compound & symmetry & system & measured & functional & remark & calculated smallest direct gap [eV] \\
\hline
NbO$_{6}$SbTi & P$\bar{1}$ & -1% biaxial strain in the (001) plane & - & PBEsol & - & 2.332 \\
CdCl$_{2}$ & P4$_{2}$/nmc & - & CdCl2 (R-3m): band gap = 6.4 eV (single crystal, near-normal-incidence reflectance) & PBE+D3(BJ) & - & 2.697 \\
AlAsPTl & P3m1 & on the lattice of InAlPAs & - & HSE06 & - & 0.508 \\
wurtzite InAs & P63mc & +0.5% biaxial strain in the (0001) plane & InAs (wurtzite, P63mc): band gap = 0.48 eV (nanostructure, 10 K, polarized photocurrent spectroscopy) & r2SCAN & doubtful: the gap is so narrow that the bands may be crossed or inverted & 0.113 \\
O$_{6}$Pb$_{2}$TiZr & P4mm & - & - & HSE06 & - & 3.277 \\
monoclinic HNaO & - & +2.25% biaxial strain in the (010) plane, other dimensions held & - & GW (G0W0@PBE) & - & 5.708 \\
YLuH6O6 & P-6 & - & - & LAK & - & 4.168 \\
C$_{2}$SiTi & R3m & - & - & r²SCAN0 & - & 3.112 \\